Calculated properties

compound & space group & system & functional & remark & ionization potential [eV] & lab value \\
\hline
ordered GeS$_{0.5}$Se$_{0.5}$ & Pmc2$_1$ & two-dimensional crystal, 3 layers & DFT (LDA) & doubtful & 4.69 & GeS0.5Se0.5 (alloy, Pnma): ionisation energy 5.6 eV (XPS) \\